Calculated properties

At the PET-OMAD-S (machine-learned potential) level, ordered Sn₀.₁₂₅Si₀.₃₇₅Ge₀.₅ [R3m] shows a formation energy of 0.06 eV/atom.

According to rev-vdW-DF2, Fe₃Co₄Ge [P4/mmm] (remark: doubtful: it includes the strain energy of another functional's geometry) has a formation energy of -0.08 eV/atom.

According to DFT-HSE06, CdLaZnIn₂ [I4mm] has a density of states within about 0.2 eV of the Fermi level of 0.206 states/eV per atom.

At the DFT-HSE06 level, AlSb (ε_[110] = -1%, uniaxial) (remark: without LO-TO splitting) shows a highest zone-center phonon frequency of 323 cm-1. In experiments on unstrained AlSb (F-43m), the highest zone-centre phonon is 319 cm⁻¹ (infrared reststrahlen reflectivity).